formula  space group  system  measured  functional  V/N [Å3/atom]
AlGaIn5P7  No. 160  +1.2% (0001) biaxial strain  -  r2SCAN  24.6
Pt4Au3Sn  I4/mmm  -  -  SG4  16.2
Ru4OsCrV6  No. 71  -  -  r2SCAN  13.2
C10H8Br2Fe  No. 4  -  volume 11.53 Å³/atom (100 K, diffraction)  rVV10  11.3